{"compound": "ordered GeTe₀.₅Se₀.₅", "space_group": "P2₁/m, #11", "system": "(001) face", "method": "r2SCAN+rVV10", "valence band maximum below the vacuum level [eV]": 4.34}
{"compound": "LaCoO3", "space_group": "R-3c", "system": "no spin", "method": "DFT-r2SCAN", "volume [Å3/atom]": 11.0, "lab value": "LaCoO3 (Pm-3m): volume = 11.15 Å³/atom (diffraction)"}
{"compound": "Ca5MgMn11BeP12", "space_group": "P1", "method": "DFT-r2SCAN", "maximum on-site magnetic moment [μB]": 3.89, "μ_0M_s [T]": 0.00, "energetic preference for ferromagnetism over the lowest-lying alternative ordering [meV per magnetic atom]": -407}
{"compound": "Hf₃ReOs₂N", "space_group": "Fd-3m, #227", "system": "(331) face", "method": "DFT-r2SCAN", "specific surface energy [J m-2]": 2.89}
{"compound": "ordered Sn₀.₅Ge₀.₅Se", "space_group": "R3m, #160", "system": "(21-34) face", "method": "r2SCAN+rVV10", "specific surface energy [J m-2]": 0.38}
{"compound": "CdZnSi₂P₄", "space_group": "Pc, #7", "method": "DFT-r2SCAN", "density [g/cc]": 3.69, "formation energy ΔEcp relative to the most competing phases [meV/atom]": 14, "atomisation energy per atom [eV per atom]": 3.51}
{"compound": "Ag8Cd3MnSn3SiTe12S4", "space_group": "Pm", "method": "r2SCAN+rVV10", "bulk elastic modulus [GPa]": 47}
{"compound": "CuGe12Si16P3", "space_group": "P1", "system": "(001) surface", "method": "DFT-r2SCAN", "remark": "may be polar", "specific surface energy [J m-2]": 1.09}
{"compound": "AgZn₂InS₄", "space_group": "Pmn2₁, #31", "method": "DFT-HSE06", "volume [Å3/atom]": 22.2}
{"compound": "CuMoO₄-III", "space_group": "P-1, #2", "system": "(11-1) face", "method": "DFT-r2SCAN", "specific surface energy [J m-2]": 0.40}
{"compound": "Y3ThGe3", "space_group": "R3c", "method": "DFT-r2SCAN", "net magnetic moment μ [μB per atom]": 0.00}
{"compound": "CsV₇Cr₂Sn₇Sb₄", "space_group": "Cmmm, #65", "method": "r2SCAN+rVV10", "modulus of elasticity in shear [GPa]": 31, "Young's modulus of elasticity [GPa]": 75}
{"compound": "Na₂Sr(O₂)₂", "space_group": "I-42d, #122", "method": "DFT-r2SCAN", "calculated min. direct gap [eV]": 2.90, "calculated band-gap energy (incl. SOC) [eV]": 2.80}
{"compound": "BaLuCuSe₃", "space_group": "Cmcm, #63", "method": "DD-r2SCANH with spin-orbit coupling", "calculated bandgap [eV]": 1.99}
{"compound": "Cu₂Mo₄O₁₃", "space_group": "P-1, #2", "method": "DFT-r2SCAN", "ΔHf [eV per atom]": -1.80}
{"compound": "CuAl₂PN₄", "space_group": "Pmn2₁, #31", "method": "DD-r2SCANH with spin-orbit coupling", "calculated bandgap [eV]": 4.50}